| compound | symmetry | case | functional | remark | ω_max(Γ) [1/cm] | measured |
|---|---|---|---|---|---|---|
| Te (tellurium) | P3_121 | -0.5% [0001] uniaxial strain | PBEsol | doubtful: it relaxed to a cell whose proportions differ from the given one's by over 8%; without LO-TO splitting | 126 | unstrained Te (P3221): highest zone-centre phonon = 142 cm⁻¹ (Raman) |
| Sc3AgAl3Ge2 | P-62m | - | PBEsol | without LO-TO splitting | 334 | - |
| Cd4SSe3 | Pmmm | - | SevenNet-0 (machine-learned potential) | without LO-TO splitting | 205 | - |
| Cr3Si-type Mo3Sn | - | -3% biaxial strain parallel to (001) | PBEsol | without LO-TO splitting | 278 | - |
| alpha-cristobalite silicon dioxide | P4_12_12 | +1% biaxial strain parallel to (110) | r²SCAN | without LO-TO splitting | 1204 | unstrained SiO2 (P41212): highest zone-centre phonon = 1196 cm⁻¹ (powder, infrared spectroscopy) |
| LaC2 | I4/mmm | on the lattice of EuC2 | SevenNet-0 (machine-learned potential) | without LO-TO splitting | 1677 | - |
| ZrV4W | F-43m | - | HSE06 | without LO-TO splitting | 316 | - |
| BaCaBeSb2 | Cmc2_1 | - | PET-MAD-S 1.6+D3(BJ) (machine-learned potential) | without LO-TO splitting | 380 | - |
| TaRu2Si | P4/mmm | - | LDA | without LO-TO splitting | 365 | - |
| ZrMn2O6 | P-31m | at 2.5 GPa | r²SCAN | not the ground state; without LO-TO splitting | 778 | - |
| Se (elemental selenium) | C2/m | at 2 GPa | rVV10 | without LO-TO splitting | 187 | Se (trigonal, P3121) at ambient pressure: highest zone-centre phonon = 233 cm⁻¹ (vibrational spectroscopy) |
| CaSc2Se4 | I422 | - | PBEsol | without LO-TO splitting | 318 | - |
| PdPt2Bi2 | R-3m | -2% biaxial strain in the (0001) plane | PBEsol | without LO-TO splitting | 157 | - |
| In3AlP4 | R3m | [11-20]–[0001] shear strain: +2.25% | r²SCAN | without LO-TO splitting | 437 | - |
| Hf6MoWCo4 | I4/mmm | - | BEEF-vdW | without LO-TO splitting | 200 | - |
| In2Ga2S3Se | P3m1 | at 3 GPa | PET-MAD-S 1.6+D3(BJ) (machine-learned potential) | without LO-TO splitting | 346 | - |
| Mg2HfZr7Zn2 | I4mm | +3% uniaxial strain along [001] | MACE-MPA-0 (machine-learned potential) | without LO-TO splitting | 229 | - |
| K2YO6Br | Fm-3m | - | r²SCAN | without LO-TO splitting | 739 | - |
| YScAl2N4 | C2/m | +2.4% biaxial strain in the (010) plane, other dimensions held | r²SCAN | without LO-TO splitting | 662 | - |
| NaScBi2O6 | R3 | -1.5% biaxial strain parallel to (0001) | r²SCAN | without LO-TO splitting | 580 | - |
| Mg2ZnCdPt2O8 | Imm2 | - | PBEsol | without LO-TO splitting | 669 | - |
| tetragonal diplatinum silicide | - | [110]–[001] shear strain: +5.4% | LDA | without LO-TO splitting | 377 | - |
| Zr4S7Te | R3m | on the lattice of Sn4S7Te | HSE06 | without LO-TO splitting | 326 | - |
| Nb2WMo | Pmmm | - | vdW-DF2 | without LO-TO splitting | 255 | - |
| tetragonal perovskite potassium niobium oxide | - | - | PET-MAD-S 1.6 (machine-learned potential) | without LO-TO splitting | 608 | KNbO3 (orthorhombic perovskite, Amm2): highest zone-centre phonon = 600 cm⁻¹ (ceramic, 300 K, Raman) |
| B2AsN | P-4m2 | - | MACE-MPA-0 (machine-learned potential) | doubtful: it relaxed to a cell whose proportions differ from the given one's by over 8%; without LO-TO splitting | 773 | - |
| SrMgAsBr | P4/nmm | on the lattice of BaMgAsBr | PBEsol | without LO-TO splitting | 256 | - |
| BaPdGeSi2 | I4mm | - | PBEsol | without LO-TO splitting | 302 | - |
| Sr2Ni2Ru2Si3Ge | C2 | +0.75% biaxial strain parallel to (001) | r²SCAN | without LO-TO splitting | 414 | - |
| Nb4PdAg | Cmmm | on the lattice of Zr4PdAg | r²SCAN | without LO-TO splitting | 111 | - |
| PtPd2In | P4/mmm | - | PBEsol | without LO-TO splitting | 200 | - |
| In4P3Sb | Amm2 | - | SOGGA | without LO-TO splitting | 308 | - |